First-principles data

* orthorhombic calcium ruthenium trioxide in Pnma, orthorhombic: r²SCAN (remark: without LO-TO splitting) highest Γ-point phonon frequency 616 cm^-1
* MgAl2VO6 in P1: r2SCAN+U (remark: without LO-TO splitting) highest Γ-point phonon frequency 733 cm^-1
* C12H10Br2FeN2O6 in P21/c: r2SCAN+rVV10 (remark: without LO-TO splitting) highest Γ-point phonon frequency 3428 cm^-1
* orthorhombic SnSrS3 in Pnma, orthorhombic: r²SCAN (remark: without LO-TO splitting) highest Γ-point phonon frequency 339 cm^-1
* trigonal Ba3Si6O12N2 in P-3, trigonal: r²SCAN (remark: without LO-TO splitting) highest Γ-point phonon frequency 1057 cm^-1
* monoclinic AgRuP2O8 in C2/m, monoclinic: r²SCAN (remark: without LO-TO splitting) highest Γ-point phonon frequency 1140 cm^-1
* Y2ScVO6 in R3: r2SCAN+U (remark: without LO-TO splitting) highest Γ-point phonon frequency 671 cm^-1
* cubic hydrogen in Pa-3, cubic: r2SCAN+rVV10 (remark: At 298 K the displacement of H is too large for harmonic theory to hold; without LO-TO splitting) highest Γ-point phonon frequency 4416 cm^-1 [measured: H2 (P63/mmc): highest zone-centre phonon 4150 cm⁻¹ (coherent Raman spectroscopy of the Q1(0) vibron)]
* trigonal NiGeF6 in P-31c, trigonal: r2SCAN+U (remark: without LO-TO splitting) highest Γ-point phonon frequency 688 cm^-1
* monoclinic TaBiSr2O6 in C2/m, monoclinic: r²SCAN (remark: without LO-TO splitting) highest Γ-point phonon frequency 768 cm^-1
* tetragonal MnCoS2 in P-4m2, tetragonal: r2SCAN+U+rVV10 (remark: without LO-TO splitting) highest Γ-point phonon frequency 319 cm^-1
* monoclinic Ge2P2S6 in Pc, monoclinic: r2SCAN+rVV10 (remark: without LO-TO splitting) highest Γ-point phonon frequency 617 cm^-1